crystal & symmetry & theory & result & measured \\
\hline
niobium monophosphide & P$\bar{6}$m2, hexagonal & PET-OMat-S (machine-learned potential) & arithmetic mean of the Voigt and Reuss shear moduli 116.2 GPa; VRH-averaged elastic modulus E 287.9 GPa; total energy with respect to the I41md structure -3.80 meV per atom; Hill-averaged Poisson ratio 0.239; aggregate compressional wave velocity V$_P$ 7.308 km/s; v$_t$ (polycrystal) 4.280 km/s & - \\
B1 lanthanum mononitride & - & PET-OMat-S (machine-learned potential) & arithmetic mean of the Voigt and Reuss shear moduli 65.05 GPa; VRH-averaged elastic modulus E 164.9 GPa; elastic tensor component C$_{11}$ 201.3 GPa; elastic tensor component C$_{12}$ 76.51 GPa; elastic tensor component C$_{44}$ 66.89 GPa & - \\
SiGe & I212121 & GFN1-xTB (tight binding) & arithmetic mean of the Voigt and Reuss shear moduli 39.95 GPa; VRH-averaged elastic modulus E 102.3 GPa; Hill-averaged Poisson ratio 0.280; Vickers hardness H$_V$ from an empirical formula 6.032 GPa; aggregate compressional wave velocity V$_P$ 6.011 km/s; v$_t$ (polycrystal) 3.322 km/s & - \\
SnMg$_4$SiO$_8$ & F$\bar{4}$3m, cubic & LDA & arithmetic mean of the Voigt and Reuss shear moduli 82.83 GPa; VRH-averaged elastic modulus E 212.9 GPa; elastic tensor component C$_{11}$ 255.0 GPa; elastic tensor component C$_{12}$ 120.2 GPa; elastic tensor component C$_{44}$ 95.09 GPa & - \\
BaCaHf₂O₆ & Pm & SevenNet-l3i5 (machine-learned potential) & arithmetic mean of the Voigt and Reuss shear moduli 37.55 GPa; VRH-averaged elastic modulus E 103.6 GPa; Hill-averaged Poisson ratio 0.380; aggregate compressional wave velocity V$_P$ 5.173 km/s; v$_t$ (polycrystal) 2.279 km/s; θ$_D$^el 314.3 K & - \\
Bi$_2$VBa & I4/mmm, tetragonal & SevenNet-l3i5 (machine-learned potential) & arithmetic mean of the Voigt and Reuss shear moduli 13.74 GPa; VRH-averaged elastic modulus E 36.60 GPa; Hill-averaged Poisson ratio 0.332; aggregate compressional wave velocity V$_P$ 2.684 km/s; v$_t$ (polycrystal) 1.347 km/s; θ$_D$^el 139.9 K & - \\
AlSc$_6$YN$_8$ & C2/m, monoclinic & PET-OMat-S (machine-learned potential) & arithmetic mean of the Voigt and Reuss shear moduli 138.1 GPa; VRH-averaged elastic modulus E 333.2 GPa & - \\
SnMg$_2$SiAs$_4$ & I$\bar{4}$, tetragonal & SevenNet-0 (machine-learned potential) & arithmetic mean of the Voigt and Reuss shear moduli 14.70 GPa; VRH-averaged elastic modulus E 39.87 GPa; elastic tensor component C$_{11}$ 62.96 GPa; elastic tensor component C$_{12}$ 40.86 GPa; elastic tensor component C$_{13}$ 38.28 GPa; elastic tensor component C$_{33}$ 56.70 GPa & - \\
Zr$_3$HfS$_8$ & R$\bar{3}$m, rhombohedral & SevenNet-0 (machine-learned potential) & arithmetic mean of the Voigt and Reuss shear moduli 27.71 GPa; VRH-averaged elastic modulus E 77.53 GPa; elastic tensor component C$_{11}$ 162.8 GPa; elastic tensor component C$_{12}$ 103.5 GPa; elastic tensor component C$_{13}$ 117.0 GPa; elastic tensor component C$_{33}$ 150.3 GPa & - \\
ZrHfBa$_2$O$_6$ & P4/mmm, tetragonal & PBEsol & arithmetic mean of the Voigt and Reuss shear moduli 104.1 GPa; VRH-averaged elastic modulus E 258.9 GPa; elastic tensor component C$_{11}$ 335.4 GPa; elastic tensor component C$_{12}$ 84.51 GPa; elastic tensor component C$_{13}$ 84.46 GPa & - \\
PdPtGe$_2$ & P2$_1$/m, monoclinic & PET-OMat-S (machine-learned potential) & arithmetic mean of the Voigt and Reuss shear moduli 46.79 GPa; VRH-averaged elastic modulus E 125.5 GPa & - \\
w-boron nitride & - & PBE & arithmetic mean of the Voigt and Reuss shear moduli 385.0 GPa; VRH-averaged elastic modulus E 858.8 GPa; elastic tensor component C$_{11}$ 928.2 GPa; elastic tensor component C$_{12}$ 127.8 GPa; elastic tensor component C$_{13}$ 55.09 GPa & BN (cubic, F-43m): shear modulus = 409 GPa; BN (hexagonal, P63/mmc): Young's modulus = 84 GPa (ceramic) \\
PdNiMn$_2$Sb$_2$ & R3m, rhombohedral & PET-OMat-S (machine-learned potential) & arithmetic mean of the Voigt and Reuss shear moduli 41.13 GPa; VRH-averaged elastic modulus E 109.2 GPa; elastic tensor component C$_{11}$ 160.8 GPa; elastic tensor component C$_{12}$ 79.43 GPa; elastic tensor component C$_{13}$ 75.13 GPa; elastic tensor component C$_{33}$ 169.8 GPa & - \\
AsSbSe$_3$ & R3m, rhombohedral & PBE+D3(BJ) & arithmetic mean of the Voigt and Reuss shear moduli 28.63 GPa; VRH-averaged elastic modulus E 70.37 GPa; elastic tensor component C$_{11}$ 104.2 GPa; elastic tensor component C$_{12}$ 26.87 GPa; elastic tensor component C$_{13}$ 25.84 GPa & - \\
Mg$_3$SeTe$_2$ & P$\bar{3}$m1, trigonal & PET-OMat-S (machine-learned potential) & arithmetic mean of the Voigt and Reuss shear moduli 32.94 GPa; VRH-averaged elastic modulus E 81.11 GPa; elastic tensor component C$_{11}$ 93.26 GPa; elastic tensor component C$_{12}$ 27.85 GPa; elastic tensor component C$_{13}$ 29.16 GPa; elastic tensor component C$_{33}$ 93.78 GPa & - \\
Cd$_2$SSe & P3m1, trigonal & PBE & arithmetic mean of the Voigt and Reuss shear moduli 15.62 GPa; VRH-averaged elastic modulus E 42.34 GPa; elastic tensor component C$_{11}$ 70.81 GPa; elastic tensor component C$_{12}$ 40.43 GPa; elastic tensor component C$_{13}$ 34.14 GPa & - \\
AlGaAsSb & Pmm2, orthorhombic & rev-vdW-DF2 & arithmetic mean of the Voigt and Reuss shear moduli 33.05 GPa; VRH-averaged elastic modulus E 82.89 GPa; Hill-averaged Poisson ratio 0.254; Vickers hardness H$_V$ from an empirical formula 4.991 GPa; aggregate compressional wave velocity V$_P$ 4.660 km/s; v$_t$ (polycrystal) 2.677 km/s & - \\
Hg$_4$MgS$_5$ & I$\bar{4}$, tetragonal & PET-MAD-S 1.6 (machine-learned potential) & arithmetic mean of the Voigt and Reuss shear moduli 13.32 GPa; VRH-averaged elastic modulus E 36.95 GPa; elastic tensor component C$_{11}$ 68.49 GPa; elastic tensor component C$_{12}$ 45.09 GPa; elastic tensor component C$_{13}$ 50.09 GPa; elastic tensor component C$_{33}$ 63.84 GPa & - \\
cubic germanium(II) telluride & Fm$\bar{3}$m, cubic & CHGNet 0.3.0 (machine-learned potential) & arithmetic mean of the Voigt and Reuss shear moduli 4.79 GPa; VRH-averaged elastic modulus E 13.88 GPa; elastic tensor component C$_{11}$ 54.05 GPa; elastic tensor component C$_{12}$ 40.40 GPa; elastic tensor component C$_{44}$ 3.77 GPa; Hill-averaged Poisson ratio 0.449 & GeTe (R3m): shear modulus = 23.4 GPa (ultrasonic pulse-echo time of flight), Young's modulus = 50.9 GPa (resonant ultrasound spectroscopy at room temperature), Poisson's ratio = 0.27 (resonant ultrasound spectroscopy at room temperature) \\
In$_3$Sb$_2$As & I$\bar{4}$m2, tetragonal & PBE & arithmetic mean of the Voigt and Reuss shear moduli 20.51 GPa; VRH-averaged elastic modulus E 52.55 GPa; elastic tensor component C$_{11}$ 71.42 GPa; elastic tensor component C$_{12}$ 18.09 GPa; elastic tensor component C$_{13}$ 30.65 GPa; elastic tensor component C$_{33}$ 58.12 GPa & - \\
MgZnO2 & R-3m & rigid-ion Morse (force field) & arithmetic mean of the Voigt and Reuss shear moduli 106.8 GPa; VRH-averaged elastic modulus E 267.1 GPa; total energy with respect to the Cm structure -95.27 meV per atom; Hill-averaged Poisson ratio 0.251; aggregate compressional wave velocity V$_P$ 7.685 km/s; v$_t$ (polycrystal) 4.430 km/s & - \\
Sn$_2$SrCaO$_6$ & P4/mmm, tetragonal & PBEsol & arithmetic mean of the Voigt and Reuss shear moduli 88.15 GPa; VRH-averaged elastic modulus E 223.2 GPa; elastic tensor component C$_{11}$ 311.8 GPa; elastic tensor component C$_{12}$ 84.14 GPa; elastic tensor component C$_{13}$ 81.74 GPa & - \\
MoTiZrSi$_6$ & P2, monoclinic & MACE-MPA-0 (machine-learned potential) & arithmetic mean of the Voigt and Reuss shear moduli 114.5 GPa; VRH-averaged elastic modulus E 285.7 GPa; Hill-averaged Poisson ratio 0.247; aggregate compressional wave velocity V$_P$ 8.194 km/s; v$_t$ (polycrystal) 4.747 km/s; θ$_D$^el 641.0 K & - \\
SnC7 & P-43m & MACE-MPA-0 (machine-learned potential) & arithmetic mean of the Voigt and Reuss shear moduli 122.2 GPa; VRH-averaged elastic modulus E 308.2 GPa; elastic tensor component C$_{11}$ 317.0 GPa; elastic tensor component C$_{12}$ 163.8 GPa; elastic tensor component C$_{44}$ 167.2 GPa; Hill-averaged Poisson ratio 0.261 & - \\